When VFeCoSn (F-43m) is calculated with SevenNet-l3i5 (machine-learned potential), the lowest zone-centre optic mode frequency (negative when imaginary) is 83.23 cm⁻¹. We ran DFT-LDA on Cd5S3Te2 (I-4m2) and found that its harmonic average of the effective mass of holes over crystal directions is 0.144 m0. When Cu3Ir (Pm-3m, No. 221) is calculated with DFT (PBEsol), the lowest zone-centre optic mode frequency (negative when imaginary) is 150.7 cm⁻¹, the electron-phonon coupling constant λ is 0.252 and the electron MFP at 300 K is 8.621 nm. We ran HSE06 hybrid DFT on Al3InP3N (P3m1, No. 156) and found that its calculated energy gap is 0.3 eV. When Ga3Au2Y (P6/mmm, No. 191) is calculated with PET-MAD-S 1.6 (machine-learned potential), the lowest zone-centre optic mode frequency (negative when imaginary) is -39.71 cm⁻¹. We ran WC on Ni2ZrTi (Amm2, No. 38) and found that its mean density of states in a window of roughly ±0.2 eV centred on E_F is 0.708 states/eV per atom and its avg. Fermi velocity v_F is 2.502 10⁵ m/s. When Hg3Cd3S2Se4 (P-3m1, No. 164) is calculated with TM, the mean density of states in a window of roughly ±0.4 eV centred on E_F is 0.312 states/eV per atom. We ran r2SCAN+rVV10 on ZrSn2Te6 (P-31m) (remark: doubtful: it relaxed to a cell whose proportions differ from the given one's by over 8%) and found that its mean density of states in a window of roughly ±0.2 eV centred on E_F is 0.733 states/eV per atom, its VRH shear modulus G is 7.67 GPa, its isotropic Young's modulus in the Voigt–Reuss–Hill (VRH) scheme is 21.23 GPa, its stiffness matrix element C11 is 60.46 GPa, its stiffness matrix element C12 is 28.52 GPa and its stiffness matrix element C13 is 21.58 GPa. When Al3InP2Sb2 (Cm, No. 8) (-1% biaxial strain in the (001) plane) is calculated with HSE06 hybrid DFT, the lattice parameter along the a axis is 13.61 Å, the b-axis lattice constant is 4.148 Å, the unit-cell edge length c is 7.306 Å, the volumetric mass density is 4.089 g cm⁻³, the avg. NN distance r_NN is 2.459 Å and the min. Al–1NN distance is 2.362 Å. We ran r2SCAN meta-GGA on PdFe5Pt2 (I4/mmm, No. 139) and found that its volume per atom is 13 A^3/atom. We ran DFT (PBEsol) on BiAlO2S (P4mm) (remark: without LO-TO splitting) and found that its maximum zone-center phonon frequency (no LO-TO splitting) is 572 cm⁻¹. When WMoTa2C3 (R3m, No. 160) is calculated with DFT (PBEsol), the calculated energy gap is 0.0 eV. We ran AM05 on Mg4LaAg (P4/mmm) and found that its lowest zone-centre optic mode frequency (negative when imaginary) is 64.04 cm⁻¹. When InCu4La (F-43m, No. 216) (-1% biaxial strain in the (001) plane) is calculated with DFT (PBEsol), the volume per atom is 16 A^3/atom. When BiCr2AgF8 (I422, No. 97) is calculated with HSE06 hybrid DFT, the volume per atom is 14 A^3/atom. In experiments on HgF2 (Fm-3m), the volume is 14.17 Å³/atom (diffraction). When mercury(II) fluoride (Pnma, No. 62) is calculated with DFT (PBEsol), the volume per atom is 13 A^3/atom. When Y2SeS (R3m, No. 160) is calculated with HSE06 hybrid DFT, the lowest zone-centre optic mode frequency (negative when imaginary) is 139.7 cm⁻¹. We ran SOGGA on ScSbSe (P4/nmm, No. 129) and found that its lowest zone-centre optic mode frequency (negative when imaginary) is 48.45 cm⁻¹. When SnGeSe4 (C2/m, No. 12) (-1.5% biaxial strain in the (100) plane) is calculated with r2SCAN+D3(BJ), the maximum distance from Se to its first-shell neighbors is 2.673 Å and the strain component in the direction normal to (100) is 1.208 %. We ran r2SCAN meta-GGA on Zn5BeSe6 (P3m1, No. 156) and found that its volume per atom is 22 A^3/atom. We ran OFR2 on RhTi2C (P63/mmc, No. 194) (remark: doubtful: it includes the strain energy of another functional's geometry) and found that its heat of formation is -0.8 eV atom⁻¹. We ran DFT (PBEsol) on K3AuC4N4 (R3c) and found that its VRH shear modulus G is 5.19 GPa, its isotropic Young's modulus in the Voigt–Reuss–Hill (VRH) scheme is 13.99 GPa, its stiffness matrix element C11 is 21.00 GPa, its stiffness matrix element C12 is 10.34 GPa and its stiffness matrix element C13 is 12.15 GPa. When TaWIr6 (P4/mmm) is calculated with r2SCAN meta-GGA, the 300 K lattice-scattering resistivity in the basal plane is 10.79 uOhm cm, the phonon contribution to the c-axis resistivity at 300 K is 10.50 uOhm cm, the electron-phonon coupling constant λ is 0.293 and the electron MFP at 300 K is 13.24 nm. We ran rigid-ion Morse (force field) on tristrontium silicate (P-43m, No. 215) and found that its VRH shear modulus G is 31.51 GPa, its isotropic Young's modulus in the Voigt–Reuss–Hill (VRH) scheme is 82.46 GPa, its stiffness matrix element C11 is 97.67 GPa, its stiffness matrix element C12 is 58.84 GPa, its stiffness matrix element C44 is 43.59 GPa and its ν_VRH is 0.308.